Computed values

According to r2SCAN+rVV10, Be5Te4S in Cc has a modulus of rigidity (G) of 47 GPa and a Young's modulus E of 113 GPa. At the r2SCAN+rVV10 level, MgZn3Te4 in I-42m shows a density of 5.15 g/cm3, an energy above the convex hull of competing phases of 13 meV per atom and an atomization energy per atom of 2.74 eV atom⁻¹. At the r²SCAN level, BeNiSi in F-43m shows an atomic volume of 11.8 Å³ per atom. According to r²SCAN, SnCdCuCs4As in P2_1/m has a density of 4.52 g/cm3 and an atomization energy per atom of 2.07 eV atom⁻¹. At the Boltzmann equation in r2SCAN level, ordered Ga0.2Al0.8As in I-4 (temperature: 300) shows an average lattice thermal conductivity at 300 K (r2SCAN) of 46.0 W/(m·K), a 300 K lattice thermal conductivity (LTC) in the lowest-κ direction from r2SCAN Boltzmann transport calculations of 44.61 W/(m·K), a κph anisotropy ratio (max/min, 300 K, r2SCAN-BTE) of 1.05, a mean phonon Γ/ω at 300 K (r2SCAN BTE) of 0.30 % and a Wigner coherence term as a fraction of the total lattice thermal conductivity at 300 K (r2SCAN, Boltzmann transport) of 0.00 %. According to r²SCAN, Sc3O4 in Pm-3m has a compression modulus of 195 GPa. According to r²SCAN, Sn3Zn4O10 in P-1 has an atomic volume of 11.4 Å³ per atom. At the HSE06 level, Nb3Al5Ga6MgO24 in Cm shows a theoretical band gap of 2.10 eV. At the r2SCAN+D4 level, Li2I3 in C2/m (remark: without LO-TO splitting) shows a maximum zone-center phonon frequency (no LO-TO splitting) of 244 cm-1. At the strained cells' levels (r2SCAN, without spin-orbit coupling) level, InSbS in C2/m shows a hole deformation potential of 2.8 eV. At the AMSET without the carriers' screening of phonons (r2SCAN's bands fitted to HSE06's, with spin-orbit coupling) level, WPb2O5 in C2/m (temperature: 900, bands: hse06, carriers: electrons, doping: 19) shows a thermoelectric power from AMSET for 10¹⁹ electrons/cm³ at 900 K of -454 μV K⁻¹, an n-type PF_max at 900 K calculated with AMSET of 1.5 μW/(cm K²), an n-type PF_max at 900 K (AMSET, best axis) of 1.9 μW/(cm K²), an n-type power factor anisotropy at 900 K (AMSET, best-axis peak over worst-axis value at the same doping) of 3.6 and a peak n-type ZT at 900 K with an assumed lattice thermal conductivity of 0.13. At the r2SCAN with the coupling to phonons level, AlMg2N2 in P-3m1 (spin-orbit: if heavy) shows a Sommerfeld constant from r2SCAN with any spin-orbit coupling correction included of 2.34 mJ/(mol K²). According to r²SCAN, ThBiEr2O4 in P4/mmm has a minimum principal-axis plasma energy ħω_p,min of 0.09 eV, an ωp,mid/ωp,max (principal values) of 1, a planar-surface αs of 54 %, a T_vis (daylight, 10 nm thick film) of 94 %, a plasmonic figure of merit −ε′/ε″ at 633 nm of 0.00 and a reflectance at 633 nm of 44 %. As measured, ZnS (4-layer polytype, P63mc) has a volume of 19.81 Å³/atom (diffraction). At the HSE06 level, ZnS in Pa-3 shows an atomic volume of 18.5 Å³ per atom. According to r²SCAN, IrTa2B2 in P4/mbm has a compression modulus of 314 GPa. According to r2SCAN+rVV10, AuZnPS4(110) surface in I-4 has a specific surface energy of 0.55 J m-2. According to r²SCAN, the (100) surface of ZnInGaGeN4 in I-4 has a valence band maximum below the vacuum level of 4.51 eV. According to r2SCAN+rVV10, Al2Mn3Si4 in I4/mmm has a compression modulus of 194 GPa. At the perturbation theory for phonon-assisted absorption (PBEsol, moved to HSE06's band edges) level, zinc-blende GeSi in F-43m shows a phonon-assisted α(ħω = Eg + 0.2 eV, T = 10 K) of 22.2 per cm and a coefficient of phonon-mediated optical absorption at photon energies slightly above the gap of 57.2 per cm. According to DD-r2SCANH with spin-orbit coupling, ZrSnO4 in P2/c has a DD-r2SCANH minimum direct gap minus fundamental gap of 0.18 eV. According to r²SCAN, SrCs2GeO4 in P2_1/c has a formation energy of -2.22 eV atom⁻¹. At the HSE06 level, Ga2PTe in P-3m1 shows a theoretical direct band gap of 1.88 eV. At the the Boltzmann equation for a metal (r2SCAN, scaled by Ziman's formula, with PBEsol's spin-orbit correction) level, AlB2-type Al2Th (spin-orbit: if heavy) shows a r2SCAN Ziman electron-phonon resistivity at 77 K, SOC-corrected where applicable of 3.71 μΩ-cm. According to G0W0 from r2SCAN, Bi2Te3-type In2Te3 in R-3m has a τe at 2 eV (G₀W₀) of 6.3 fs, an electron λ_inel (2 eV, G₀W₀) of 3.6 nm, an electron λ_inel (5 eV, G₀W₀) of 2.3 nm, a G0W0 quasiparticle lifetime of holes 2 eV below the Fermi level of 4.1 fs and an inelastic mean free path (IMFP) of 2 eV holes from G₀W₀ of 2.9 nm. At the r²SCAN level, NiAs-type SnIr shows a compression modulus of 173 GPa. According to r²SCAN, WNbSi4 in P4/mmm has a formation energy of -0.37 eV atom⁻¹. At the Boltzmann equation in PET-MAD, on a structure that the potential relaxed and DFT didn't level, VSn3Cu3Pb3Sr3S16 in R3c (temperature: 300) shows a mean LTC at 300 K (phonon Boltzmann equation, machine-learned force field) of 0.49 W/(m·K), a maximum directional lattice thermal conductivity κ_lat at T = 300 K (BTE with MLIP force constants) of 0.55 W/(m·K), a LTC in the most thermally resistive direction at 300 K from the phonon Boltzmann equation with MLIP force constants of 0.46 W/(m·K), a max/min LTC anisotropy at 300 K (MLIP-BTE) of 1.19, an isotopically pure mean κL at 300 K (MLIP, BTE) of 0.49 W/(m·K) and a mean ratio of phonon linewidth to phonon frequency at 300 K from the Boltzmann equation with MLIP force constants of 6.15 %. According to r²SCAN, Hf2YCaN4 in Imma has a difference in %R between polarizations (λ = 633 nm) of 2 points, an average interband ε2 from 800 to 2500 nm of 0.8, a mean absorption cross section per unit volume of a small sphere in water at wavelengths from 700 to 1350 nm of 35.5 μm² per μm³ and a mean absorption cross section per unit volume of a small sphere in water at wavelengths from 400 to 700 nm of 4.3 μm² per μm³. At the rev-vdW-DF2 level, CaHf2O2N2 in R-3m shows an energy above the convex hull of competing phases of 46 meV per atom. According to r2SCAN+rVV10, CdTlRbSe3 in Cc (temperature: 300) has a κL,c(300 K) from DFT (r2SCAN) + phonon BTE of 0.25 W/(m·K). According to r²SCAN, ordered BaHf0.375Zr0.625O3 in Pm-3m has a theoretical band gap of 3.85 eV. At the r²SCAN level, Sr2Sb2O5 in P2_1/m shows a theoretical band gap of 2.56 eV.